Simulation summary

r²SCAN+rVV10 run on BiScTe (P4/nmm) finished: heat of formation = -0.89 eV/atom
HSE06 run on gallium mononitride (P3m1) finished: V/N = 11.7 Å³/atom; vs experimental value: GaN (P63mc): volume = 11.52 Å³/atom (diffraction)
r²SCAN+rVV10 run on MgSn2F6 (Pmn2_1) finished: density = 4.71 g/cm^3, signed distance to the hull of all other phases (positive above) = 28 meV atom⁻¹, cohesion energy = 4.46 eV/atom
r²SCAN+rVV10 run on TlHg2Cl5 (P2_1/m), (110) slab (remark: perhaps lowered by a distortion) finished: surface energy γ = 0.19 J/m2
r²SCAN+rVV10 run on NH4Na2Tl3Be2InAlF14 (P1) finished: K_0 = 38 GPa
r2SCAN run on Sc3ZnO (Pm-3m) finished: V/N = 16.4 Å³/atom
r²SCAN+rVV10 run on Tl3PbZrTe4I (P4_1), temperature: 300 finished: largest eigenvalue of κ_lat (r2SCAN, phonon BTE, T = 300 K) = 0.45 W/m·K, isotropic average of the lattice thermal conductivity tensor at 300 K without isotopic disorder (phonon Boltzmann equation, r2SCAN meta-GGA) = 0.41 W/m·K, fractional four-phonon contribution to the inverse lifetime of heat-carrying phonons at 300 K from Boltzmann transport theory at the r2SCAN level = 15.9 %, phonon MFP at 50% of cumulative κ_L at 300 K from the Boltzmann transport equation with r2SCAN = 11.7 nm, lattice thermal conductivity along the a axis at 300 K from the Boltzmann transport equation with r2SCAN = 0.38 W/m·K, BTE-calculated b-direction phonon thermal conductivity κ_ph at 300 K in r2SCAN = 0.38 W/m·K
r2SCAN run on Fe3Co9Si3B (I4mm) finished: heat of formation = -0.26 eV/atom
r²SCAN+U with independent particles and r²SCAN+U's gap, at long wavelengths run on Ti4O5 (I4/m) finished: IPA birefringence Δn(0) in the static limit = 1.512, zero-frequency IPA refractive index n(0) = 3.49
r²SCAN+rVV10 run on rhombohedral K2Sn2O3 finished: G = 26 GPa, modulus of elasticity = 63 GPa
r²SCAN+rVV10 run on BeTe (P63mc) finished: V/N = 22.4 Å³/atom
r²SCANh run on cubic scandium sesquioxide (Ia-3) finished: heat of formation = -3.90 eV/atom; vs experimental value: formation enthalpy = -1909 kJ/mol, or -3.957 eV/atom (cubic)
r2SCAN run on GaSn9 (I-4) finished: electrical resistivity of a square nanowire 8 nm wide at 300 K (r2SCAN) = 75.0 μΩ·cm
HSE06 run on inverse spinel magnesium cobaltite (Imma) finished: computed minimum direct energy gap = 2.54 eV
r2SCAN run on CaC6 (Cmmm) finished: density = 2.71 g/cm^3, signed distance to the hull of all other phases (positive above) = 94 meV atom⁻¹, cohesion energy = 6.83 eV/atom, density of states at the Fermi level = 0.08 per eV per atom
isotropic Eliashberg theory in r²SCAN run on V2BeSi3 (C222_1), spin-orbit: if heavy finished: isotropic Eliashberg T_c (r2SCAN, SOC-corrected where applicable) = 0.0 K